First-principles data

PBEsol gives cubic CaMg3 in Fm-3m, cubic an energy of formation of -0.06 eV/atom.

r²SCAN predicts that cubic palladium diantimonide (PdSb2) in Fm-3m, cubic has a volume of 23.9 Å³/atom. When PdSb2 (Pa-3) is measured, the volume is 22.45 Å³/atom (diffraction).

r2SCAN-L predicts that cubic AgTi3 in Pm-3n, cubic has a density of states within about 0.4 eV of the Fermi level of 1.283 states/eV per atom.

MS-B86bl predicts that orthorhombic Pd4Si3SnY2 in Amm2, orthorhombic has a volume of 18.2 Å³/atom.